DFT results

DFT-r2SCAN predicts that Cs2Co3NbS4 [No. 21] has a cell volume per atom of 21.4 Å^3/atom.

DFT-r2SCAN predicts that Sc2BS [No. 166] has a cell volume per atom of 16.4 Å^3/atom.

r²SCAN+U predicts that BaCoTeO6 [No. 149] has a cell volume per atom of 14.4 Å^3/atom.

r²SCAN+rVV10 predicts that Si3As4O12 [No. 1] has a cell volume per atom of 14.3 Å^3/atom.

r²SCAN+rVV10 gives Mg3WO2(OH)2S2 [P3m1] a cell volume per atom of 11.3 Å^3/atom.

In the lab, MgTe (P63mc) shows a volume of 33.00 Å³/atom (diffraction). DFT-r2SCAN gives MgTe [No. 216] a cell volume per atom of 33.8 Å^3/atom.

DFT-r2SCAN predicts that InAlF4 [Cc] has a cell volume per atom of 13.6 Å^3/atom.

r²SCAN+U+rVV10 predicts that Ca5MnCl12 [C2/m] has a cell volume per atom of 26.6 Å^3/atom.

r²SCAN+rVV10 predicts that Ba2HgTaO6 [No. 225] has a cell volume per atom of 14.8 Å^3/atom.

HSE06+D3 gives 1T-VCl2 [No. 164] a cell volume per atom of 20.6 Å^3/atom.

r²SCAN+U predicts that CuBe4O4F [R-3m] has a cell volume per atom of 7.8 Å^3/atom.

DFT-r2SCAN predicts that Be2GeO4 [No. 82] has a cell volume per atom of 9.1 Å^3/atom.